{"compound": "Ba2SrWO6", "space_group": "Fm-3m", "method": "GGA-PBEsol", "calculated smallest direct gap [eV]": 2.861}
{"compound": "Au2Cs3Cl", "space_group": "#71", "method": "r2SCAN+D3(BJ)", "remark": "doubtful: it includes the strain energy of another functional's geometry", "formation energy [eV/atom]": -0.9}
{"compound": "BaIn2P2", "space_group": "R-3m", "method": "GGA-PBEsol", "formation energy [eV/atom]": -0.6}
{"compound": "PtZrY", "space_group": "#129", "method": "GGA-PBEsol", "lowest optical phonon at the zone centre (negative if imaginary) [cm⁻¹]": 63.14}
{"compound": "BaCuAs2", "space_group": "Cmcm", "method": "LDA", "density of states within about 0.2 eV of the Fermi level [states/eV per atom]": 0.338}
{"compound": "Tl4Pt2S2TeSe", "space_group": "Cm", "method": "GGA-PBEsol", "density [g/cm³]": 9.675, "mean distance to the nearest neighbour [Å]": 2.705, "lattice constant a [Å]": 8.267, "lattice constant b [Å]": 9.337, "lattice constant c [Å]": 7.333, "β of the conventional cell [°]": 116.3}
{"compound": "Cu3AuO2", "space_group": "#3", "method": "r²SCAN", "remark": "without LO-TO splitting", "highest zone-center phonon [cm-1]": 657}
{"compound": "AgTeF6", "space_group": "#225", "method": "GGA-PBEsol", "resistivity at 300 K [μΩ cm]": 160}
{"compound": "RbNbO3", "space_group": "P4mm", "method": "HSE", "calculated smallest direct gap [eV]": 4.072}
{"compound": "GaCu2Ti", "space_group": "#123", "method": "PET-MAD-S 1.6 (machine-learned potential)", "volume [Å³/atom]": 14}
{"compound": "cubic FeSrO3", "system": "biaxially strained by -1.5% in the (110) plane", "method": "GGA-PBEsol", "volume [Å³/atom]": 11}
{"compound": "In5P3AsSb", "space_group": "Cm", "method": "GFN1-xTB (tight binding)", "volume [Å³/atom]": 28}
{"compound": "In3ZrHf2Mg6", "space_group": "#12", "method": "r2SCAN+rVV10", "volume [Å³/atom]": 21}
{"compound": "delafossite InAgO2", "system": "uniaxially strained by -1.2% along [1-100]", "method": "HSEsol", "remark": "without LO-TO splitting", "highest zone-center phonon [cm-1]": 640, "observed": "unstrained InAgO2 (3-layer polytype, R-3m): highest zone-centre phonon 614 cm⁻¹ (powder, Raman)"}
{"compound": "ordered KLiCdSe1.5S0.5", "space_group": "#5", "method": "GGA-PBEsol", "bulk modulus [GPa]": 25}
{"compound": "Sc2O2Se", "space_group": "#164", "method": "GGA-PBEsol", "hole mass (harmonic mean over directions) [m_e]": 0.452, "shear modulus (Hill average) [GPa]": 74.37, "Young's modulus (Hill average) [GPa]": 189.0, "elastic constant C11 [GPa]": 223.9, "elastic constant C12 [GPa]": 96.67}